{"compound": "tetragonal TaTiPb2O6", "space_group": "P4/mmm", "system": "+1% uniaxial strain along [100]", "method": "HSE06", "remark": "doubtful", "maximum local spin moment [μ_B]": 0.000}
{"compound": "HfTi3S8", "space_group": "P4/mmm", "system": "at 5 GPa", "method": "PBEsol", "maximum local spin moment [μ_B]": 0.234}
{"compound": "cubic Ga4Mn", "space_group": "Im-3m", "system": "-1.5% uniaxial strain along [111]", "method": "PBE", "maximum local spin moment [μ_B]": 1.182, "strain energy per atom [meV atom⁻¹]": 1.951, "uniaxial stress (tension positive) [GPa]": -2.436, "observed": "Ga4Mn (Im-3m): ordered moment 0.8 μB (for Mn, at 1.5 K, by neutron powder diffraction, on a polycrystal)"}
{"compound": "tetragonal MnBaSb2", "space_group": "I4/mmm", "system": "at 4 GPa", "method": "PBEsol", "maximum local spin moment [μ_B]": 3.492, "observed": "MnBaSb2 (I4/mmm): ordered moment 3.95 μB (for Mn, at 4 K, by neutron diffraction, on a single crystal)"}
{"compound": "CoCl2", "system": "2D sheet, +1.2% biaxial strain in its plane", "method": "r2SCAN", "maximum local spin moment [μ_B]": 2.614, "strain energy per atom [meV atom⁻¹]": 1.924, "mean in-plane stress (σxx + σyy)/2 (negative in compression) [N/m]": 0.692}
{"compound": "tetragonal MnAg2LiO3", "space_group": "P4_2/mnm", "method": "r2SCAN", "maximum local spin moment [μ_B]": 3.640}
{"compound": "Na2NiCr3O8", "space_group": "R-3m", "method": "r2SCAN", "maximum local spin moment [μ_B]": 2.310}
{"compound": "tetragonal TlNi2F6", "space_group": "P4_2/mnm", "method": "PBE+U", "maximum local spin moment [μ_B]": 1.840}
{"compound": "orthorhombic MnScSr2O5F", "space_group": "Pmmm", "method": "PBE", "remark": "not the ground state", "maximum local spin moment [μ_B]": 2.372}
{"compound": "orthorhombic NbVO4", "space_group": "Imm2", "method": "LDA", "maximum local spin moment [μ_B]": 1.474}
{"compound": "orthorhombic V2BaLi2O7", "space_group": "Cmcm", "method": "r2SCAN", "maximum local spin moment [μ_B]": 0.000}
{"compound": "orthorhombic MnCs2S2", "space_group": "Ibam", "system": "+1.5% uniaxial strain along [001], other dimensions held", "method": "PBEsol", "maximum local spin moment [μ_B]": 4.165, "strain energy per atom [meV atom⁻¹]": 1.006, "uniaxial stress (tension positive) [GPa]": 0.746}